YTaGa (space group P4/nmm), on the lattice of ScTaGa by r²SCAN → phonon-limited resistivity at 300 K 28.7 μΩ cm
germanium dioxide (space group I41/amd) by PBEsol → lowest optical phonon at the zone centre (negative if imaginary) 192.1 cm⁻¹
Cd2MgS3 (space group P63mc) by r²SCAN (remark: without LO-TO splitting) → highest zone-center phonon 387 cm⁻¹
CsRbLi4F6 (space group Cmmm) by r²SCAN → electron effective mass 0.57 electron masses
KLiZnTe2 (space group I-4m2) by PBEsol (remark: without LO-TO splitting) → highest zone-center phonon 344 cm⁻¹
cubic titanium disulfide (space group Fd-3m) by r²SCAN → volume 19.7 Å³ per atom; vs measured: TiS2 (C2/m): volume 39.12 Å³/atom (diffraction)
Ba2PtH4 (space group I4/mmm) by LAK → formation energy -0.77 eV per atom
wolframite-type GaTaO4 (space group P2/c), +2.4% biaxial strain in the (001) plane by HSE06 → theoretical smallest direct gap 5.351 eV, energy relative to the unstrained cell 13.33 meV/atom, mean in-plane stress, positive in tension 7.978 GPa
ZnO (space group P63mc), +1% biaxial strain in the (11-20) plane by HSE06 → theoretical smallest direct gap 2.349 eV, energy relative to the unstrained cell 1.554 meV/atom, mean in-plane stress, positive in tension 2.106 GPa; vs measured: unstrained ZnO (wurtzite, P63mc): band gap 3.2 eV
TiTaSb (space group I4/mmm) by HSE06 → volume 19.2 Å³ per atom
spinel zinc gallate, -1.5% uniaxial strain along [111], other dimensions held by LC-ωPBE → theoretical smallest direct gap 10.18 eV
Sr2CuO4 (space group I4/mmm) by PBEsol → volume 12.8 Å³ per atom
PdAl2 (space group P-62m) by PBEsol → lowest optical phonon at the zone centre (negative if imaginary) 29.69 cm⁻¹, resistivity from phonons at 300 K (in the basal plane) 21.98 μΩ cm, resistivity from phonons at 300 K (along c) 28.18 μΩ cm, electron-phonon coupling constant λ 0.634, electrons' mean free path at 300 K 7.849 nm
Heusler-type trimanganese silicide, -3.6% uniaxial strain along [001] by PET-OMat-S (machine-learned potential) → energy relative to the unstrained cell 12.03 meV/atom, uniaxial stress, positive in tension -9.724 GPa
VNb5N6 (space group R32) by LDA → density of states within about 0.4 eV of the Fermi level 0.185 states/eV per atom
SnSiGe2 (space group P3m1), at 1.5 GPa by GFN1-xTB (tight binding) → volume 25.0 Å³ per atom
In8SnPb (space group C2/m), -2.4% biaxial strain in the (010) plane, other dimensions held by r²SCAN (remark: without LO-TO splitting) → highest zone-center phonon 123 cm⁻¹
Rb5AgC2O6F2 (space group Pm) by PBEsol → lowest optical phonon at the zone centre (negative if imaginary) -72.36 cm⁻¹, mean electronic relative permittivity 2.563, long-wavelength refractive index (mean over directions) 1.601
wurtzite magnesium telluride, at 3 GPa by mBEEF → volume 31.5 Å³ per atom; vs measured: MgTe (P63mc) at ambient pressure: volume 32.42 Å³/atom (diffraction)
magnesium germanium phosphide (space group P-4m2) by PET-OMat-S (machine-learned potential) → lowest optical phonon at the zone centre (negative if imaginary) 104.6 cm⁻¹
Hf4AgZn (space group P4/mmm) by HSE06 (remark: doubtful: it includes the strain energy of another functional's geometry) → formation energy -0.15 eV per atom
ordered In0.5Ga0.25Al0.25P (space group I-4) by r²SCAN → volume 22.9 Å³ per atom
Ti5Ge (space group Cmmm) by PBEsol → formation energy -0.29 eV per atom
NiNbTe (space group P3m1) by rVV10 → formation energy 0.15 eV per atom